First-principles data

PET-OMat-S (machine-learned potential) run on CaPd2Sb (Pnma, No. 62) finished: volume = 22 Å³ per atom
r2SCAN meta-GGA run on Ti3Ru (Immm, No. 71) finished: volume = 16 Å³ per atom
DFT (PBEsol) run on Nb2RuIr3 (P2/m, No. 10) (remark: doubtful: it relaxed to a cell whose proportions differ from the given one's by over 8%) finished: volume = 15 Å³ per atom
DFT (PBEsol) run on Ru3NiAl6 (Amm2, No. 38) finished: volume = 13 Å³ per atom
r2SCAN+SOC run on LaSc2Ga2 (I4/mmm, No. 139) finished: volume = 24 Å³ per atom
PET-OMat-S (machine-learned potential) run on FePtNi4 (P2/m, No. 10) finished: volume = 12 Å³ per atom
r2SCAN+rVV10 run on cotunnite-type MnF2 (remark: not the ground state) finished: volume = 11 Å³ per atom [experimental value: MnF2 (P42/mnm): volume 13.11 Å³/atom (diffraction)]
PET-OMAD-S (machine-learned potential) run on BaCaZn (C2/m, No. 12) finished: volume = 37 Å³ per atom
r2SCAN meta-GGA run on InGe3 (I4/mmm, No. 139) finished: volume = 21 Å³ per atom
PET-OMAD-S (machine-learned potential) run on Li2CdSiTe4 (I-42m, No. 121) finished: volume = 30 Å³ per atom
r2SCAN meta-GGA run on La2S3 (R-3c, No. 167) finished: volume = 30 Å³ per atom [experimental value: La2S3 (Pnma): volume 25.78 Å³/atom (diffraction)]
r2SCAN meta-GGA run on ZnHgV2O7 (C2, No. 5) finished: volume = 13 Å³ per atom
r2SCAN+D3(BJ) run on Y6C3Br4Cl2 (P-1, No. 2) finished: volume = 23 Å³ per atom
PET-MAD-S 1.6 (machine-learned potential) run on V3Si4Ge2 (C2, No. 5) finished: volume = 13 Å³ per atom
DFT (PBEsol) run on Al5PSb4 (R3m) finished: volume = 27 Å³ per atom
HSE06 hybrid DFT run on Sc4SbTeSeS (P2/m, No. 10) finished: volume = 22 Å³ per atom
r2SCAN meta-GGA run on Rb3AsS4 (I-43m, No. 217) finished: volume = 32 Å³ per atom
DFT (PBEsol) run on Mn2NbGe (Ama2, No. 40) finished: volume = 13 Å³ per atom
r2SCAN meta-GGA run on Na3SbCo2O6 (C2/m) finished: volume = 11 Å³ per atom
DFT (PBEsol) run on Zr4AgAu3Zn8 (Imm2, No. 44) finished: volume = 17 Å³ per atom
PET-OMat-S (machine-learned potential) run on BaSc2As2 (I4/mmm) finished: volume = 27 Å³ per atom
HSE06+D3 run on Li2H8AsPC2O6 (P21) finished: volume = 10 Å³ per atom
optPBE-vdW run on Co2Ru4Ge2Si (Amm2, No. 38) finished: volume = 13 Å³ per atom
DFT (PBEsol) run on Co3B (Pnma) finished: volume = 9 Å³ per atom [experimental value: volume 9.54 Å³/atom (diffraction)]
PET-OMAD-S (machine-learned potential) run on Ba3Au4Cu2 (C2/m) finished: volume = 26 Å³ per atom
MACE-MPA-0 (machine-learned potential) run on Cs2Li3Br5 (C2/m) finished: volume = 33 Å³ per atom
DFT (PBEsol) run on La2Ti3MnB4 (C222) finished: volume = 16 Å³ per atom
HSE06 hybrid DFT run on Ge3N4 (I-43d, No. 220) finished: volume = 11 Å³ per atom
r2SCAN+D3(BJ) run on SrCa3S2Cl4 (Pm, No. 6) finished: volume = 27 Å³ per atom
r2SCAN+D3(BJ)-ATM run on SrMgPd4Sn2 (R-3m, No. 166) finished: volume = 20 Å³ per atom
HSE06 hybrid DFT run on Ba3SeTe2 (P-3m1) finished: volume = 41 Å³ per atom
HSE06 hybrid DFT run on K2NaRhF6 (Fm-3m) finished: volume = 15 Å³ per atom [experimental value: volume 14.62 Å³/atom (diffraction)]